{"formula": "BaLaMg₂", "sg": "P4/mmm, no. 123", "xc": "HSE06", "elastic constant C13 [GPa]": 19.78, "elastic constant C33 [GPa]": 29.68, "elastic constant C44 [GPa]": 26.11, "Poisson's ratio (Hill average)": 0.244, "longitudinal speed of sound in a polycrystal [km/s]": 3.421, "transverse speed of sound in a polycrystal [km/s]": 1.990}
{"formula": "CdHgZnS₃", "sg": "Pmm2, no. 25", "xc": "PBEsol", "volume [Å³/atom]": 22.9}
{"formula": "L12 PtPd3", "sg": "Pm-3m", "case": "-3% biaxial strain in the (001) plane, other dimensions held", "xc": "HSE06", "remark": "doubtful", "mean Fermi velocity [10⁵ m/s]": 3.279}
{"formula": "Ag₂CdSiSe₂S₂", "sg": "Pc, no. 7", "xc": "MS-PBEl", "remark": "doubtful: it includes the strain energy of another functional's geometry", "energy of formation [eV/atom]": -0.36}
{"formula": "BaSrZnP2", "sg": "Cmc21", "xc": "PBEsol", "calculated band gap [eV]": 0.56}
{"formula": "CrAu₅", "sg": "Cmmm, no. 65", "case": "-1.5% biaxial strain in the (001) plane", "xc": "HSEsol", "density of states within about 0.4 eV of the Fermi level [states/eV per atom]": 0.215, "largest spin moment on one atom [μB]": 4.051, "energy relative to the unstrained cell [meV/atom]": 3.215, "mean in-plane stress, positive in tension [GPa]": -1.874}
{"formula": "SrCuSeF", "sg": "P4/nmm, no. 129", "experiment": "volume 18.25 Å³/atom (diffraction)", "xc": "AM05", "volume [Å³/atom]": 18.0}
{"formula": "2H-tantalum(IV) selenide", "xc": "HSE06+D3(BJ)", "lowest optical phonon at the zone centre (negative if imaginary) [cm⁻¹]": 22.64}